Task: estimate the PBE+D3 result for an Ag-for-Cu substitution (next to 9 Al and 3 Cu) in Cu₃Al₅ (Pm, No. 6) (doped with 16.7% silver).
Answer: density of states within about 0.4 eV of the Fermi energy 0.333 states/eV per atom

Q: What does MEAM (force field) give for a (001) slab of Mn₂Fe₃ (C2/m, No. 12) (13.3 Å thick layer)?
A: The E_surf is 2.06 J/m².

Q: What does PBEsol give for Hf2TaNb2CN4 (Cm)?
A: The mean interatomic distance between niobium and its 6 nearest neighbouring atoms is 2.236 angstrom and the mean interatomic distance between tantalum and its 6 nearest neighbouring atoms is 2.210 angstrom.

Experimentally, RbGdS2 (R-3m) has a = 4.11 Å (X-ray diffraction).
Q: What does PBEsol give for RbGdS₂ (R3̄m, No. 166)?
A: The a-axis lattice constant is 4.065 angstrom, the c-axis length is 22.66 angstrom, the density is 4.715 g/cm3, the mean nearest-neighbour (NN) spacing is 2.899 angstrom and the min. internuclear distance is 2.768 angstrom.

Task: estimate the PBEsol result for a Nb-for-Zr substitution in ZrVN₂ (P3̄m1, No. 164) (at a (0001) biaxial strain of -4.5% (ordered structure's axes), site fraction 1/9).
Answer: substitutional energy -0.03 eV

Q: What does PBE give for a neutral vanadium monovacancy in C15 TaV₂ (Fd3̄m, No. 227) (tantalum-rich, 24 atoms/cell)?
A: The ΔEf is 2.42 eV.

Task: estimate the PET-OMat-S+D3(BJ) (machine-learned potential) result for a neutral In monovacancy in ordered In₀.₂₅Ga₀.₇₅Se (P3m1, No. 156) (-1% biaxial (0001) strain, 32-atom supercell, elemental reference states).
Answer: ΔEf 2.85 eV

In experiments on ZnSe (F-43m), a = 5.669 Å (300 K).
Task: estimate the PBE result for zincblende ZnSe (F4̄3m, No. 216).
Answer: a-axis lattice constant 5.737 angstrom

Task: estimate the EAM (force field) result for FeCu (P4/mmm) (remark: doubtful: the cell and its end members may not have kept one structure).
Answer: enthalpy of mixing ΔH_mix with respect to pure Fm3̄m copper and Fm3̄m iron 8.556 meV atom⁻¹

Q: What does PBEsol give for Si₆CSn₂Ge₃ (Cm, No. 8) (remark: doubtful: it includes the strain energy of another functional's geometry)?
A: The energy relative to the composition-weighted average of Si₆CSn₅ and Si₆CGe₅ in their Cm forms is 47.14 meV atom⁻¹.

Task: estimate the r2SCAN result for InGa₃AlAs₅ (Imm2, No. 44).
Answer: computed maximum bandgap in the neighbourhood of the Fermi energy 0.925 eV and computed highest occupied to lowest unoccupied eigenvalue gap 0.925 eV

Task: estimate the PBE result for a (001) slab of pyrite-type CdSe₂ (Pa3̄, No. 205) (10.1 Å thick layer).
Answer: valence band maximum below the vacuum level 4.95 eV

Q: What does PBE+D4 give for a neutral S monovacancy (4-fold site) in covellite CuS (supercell of 36 atoms)?
A: The density of states within about 0.4 eV of the Fermi energy is 0.398 states/eV per atom.

Task: estimate the HSE06@PBE result for the (10-10) surface of AlInO3 (P63/mmc) (5.7 Å film).
Answer: computed bandgap energy 3.16 eV

Q: What does PBE give for a (110) slab of AlTaO₄ (C2/m, No. 12) (7.2 Å thick layer)?
A: The valence band maximum below the vacuum level is 7.19 eV.

Q: What does PBE give for a C-for-N substitution (next to 6 Mo) in Mo₃CrN₄ (P6̄m2, No. 187) (site fraction 1/16) (remark: doubtful)?
A: The a-axis lattice constant is 2.824 angstrom, the c-axis length is 11.15 angstrom, the average of the 6 shortest interatomic distances from the doping site is 2.162 angstrom and the atomic volume change ΔΩ/Ω0 is 0.233 %.